First-principles data

When fluorite-type cobalt disilicide (#225) (biaxial ε∥ = +1.2%, (001) plane) is calculated with r2SCAN meta-GGA, the density of states within about 0.2 eV of the Fermi energy is 0.325 states/eV per atom, the average vF is 7.752 10⁵ m/s, the strain energy Es is 2.423 meV/atom and the mean in-plane stress σ∥ (positive = tensile) is 2.700 GPa.
We ran DFT (PBEsol) on Au₂CuSn₃ (#8) (biaxial ε∥ = -2%, (010) plane) and found that its strain energy Es is 6.536 meV/atom and its mean in-plane stress σ∥ (positive = tensile) is -2.639 GPa.
We ran PET-OMAD-S (machine-learned potential) on NbMoSe₂S₂ (#156) (P3m1-type order, 20% pairs of dissimilar atoms) (remark: doubtful: it includes the strain energy of another functional's geometry) and found that its energy relative to the P3m1 ordering with 40% unlike pairs is -7.381 meV/atom.
When In₃As₂Sb (#119) is calculated with AM05, the mean atomic volume is 30.6 Å3/atom.
We ran DFT (PBEsol) on WMo₃C₄ (#194) (biaxial ε∥ = -2.4%, (0001) plane) and found that its mean atomic volume is 9.9 Å3/atom.
We ran DFT (PBE) on chalcopyrite-type zinc germanium phosphide and found that its mean atomic volume is 20.5 Å3/atom. Experimentally, ZnGeP2 (I-42d) has a volume of 20.05 Å³/atom (diffraction).
We ran DFT (PBE) on HfZrCN (#156) (+2.4% strain applied along the [11̄00] axis) and found that its density of states within about 0.2 eV of the Fermi energy is 0.332 states/eV per atom, its average vF is 4.905 10⁵ m/s, its strain energy Es is 8.555 meV/atom and its σ (uniaxial, tension positive) is 9.148 GPa.
When a 2D slab of Zr₂Se₃S₃ is calculated with r2SCAN meta-GGA (remark: doubtful), the electron affinity is 5.11 eV.
When TaVS₅ (#6) (under 9 GPa) is calculated with PET-OMAD-S (machine-learned potential), the mean atomic volume is 16.2 Å3/atom.
When ZrTiC (R3m) is calculated with PET-MAD-S 1.6 (machine-learned potential), the formation energy from the elements is -0.70 eV atom⁻¹.
We ran MACE-MPA-0 (machine-learned potential) on NaCl-type praseodymium phosphide and found that its mean atomic volume is 26.3 Å3/atom. In experiments on PrP (Fm-3m), the volume is 25.86 Å³/atom (diffraction).
We ran DFT (PBEsol) on Ga₇PAs₅Sb (#160) and found that its formation energy from the elements is -0.27 eV atom⁻¹.